Compound & Space group & Case & experiment & Theory & Remark & Result \\
\hline
TiBr₂ & Fm3̄m, No. 225 & - & - & DFT (PBEsol) & - & maximum spin magnetic moment on a single atom 1.621 Bohr magnetons \\
K₂Fe₂Ta₄O₁₃ & C2/m, No. 12 & - & - & PBE+U & - & maximum spin magnetic moment on a single atom 3.740 Bohr magnetons \\
CoNiF₄ & P2₁/c, No. 14 & -0.75% [010] uniaxial strain & - & DFT (PBEsol) & - & maximum spin magnetic moment on a single atom 2.603 Bohr magnetons; total energy per atom referenced to zero strain 0.134 meV per atom; axial stress under uniaxial loading (tensile positive) -0.332 GPa \\
ScVNbO₆ & P1̄, No. 2 & - & - & PBE+U & - & maximum spin magnetic moment on a single atom 1.030 Bohr magnetons \\
Y₂Fe₃Co₄C₃ & P6/mmm, No. 191 & - & - & DFT (PBE) & - & maximum spin magnetic moment on a single atom 1.650 Bohr magnetons \\
Pb₅HfCr₄O₁₅ & Cmm2, No. 35 & - & - & PBE+U & - & maximum spin magnetic moment on a single atom 2.890 Bohr magnetons \\
Nb₄Co₂B & Fd3̄m, No. 227 & - & - & DFT (PBE) & - & maximum spin magnetic moment on a single atom 0.620 Bohr magnetons \\
LiMnO₂ & P2/c, No. 13 & under 6 GPa & LiMnO2 (Pmmn): ordered moment 3.69 μB (for Mn, at 11 K, by neutron diffraction, on a powder) & revPBE & - & maximum spin magnetic moment on a single atom 3.378 Bohr magnetons \\
Na₅AgMn₃O₆ & C2/c, No. 15 & - & - & r2SCAN meta-GGA & - & maximum spin magnetic moment on a single atom 4.380 Bohr magnetons \\
CoNiTi₂O₆ & R3, No. 146 & uniaxially strained by +3.6% along [0001], zero transverse strain & - & DFT (PBEsol) & not the ground state & maximum spin magnetic moment on a single atom 2.410 Bohr magnetons; total energy per atom referenced to zero strain 10.39 meV per atom; axial stress under uniaxial loading (tensile positive) 9.158 GPa \\
Na4CuPdF8 & P-1 & -0.8% biaxial strain in the (100) plane & - & HSE06 hybrid DFT & - & maximum spin magnetic moment on a single atom 0.813 Bohr magnetons \\
BaNiSe2 & R-3m & +1% biaxial strain in the (0001) plane & - & optB88-vdW & - & maximum spin magnetic moment on a single atom 1.177 Bohr magnetons \\
KLiMn₂O₄ & Pmm2, No. 25 & - & - & DFT (PBEsol) & - & maximum spin magnetic moment on a single atom 3.598 Bohr magnetons \\
CuCr₂O₄ & Fd3̄m, No. 227 & +1.5% biaxial strain parallel to (111) & unstrained CuCr2O4 (Fddd): ordered moment 2.61 μB (for Cr, 2 K, neutron powder diffraction) & DFT (PBE) & - & maximum spin magnetic moment on a single atom 2.643 Bohr magnetons; total energy per atom referenced to zero strain 3.663 meV per atom; average in-plane normal stress (+ tensile, − compressive) 3.959 GPa \\
H2PbFe2As2O10 & C2/m & spins alternating (110) planes & - & r2SCAN meta-GGA & - & maximum spin magnetic moment on a single atom 3.883 Bohr magnetons \\
Gd4Zn5Ge6 & Cmc21 & - & - & PBE+U & - & maximum spin magnetic moment on a single atom 6.900 Bohr magnetons \\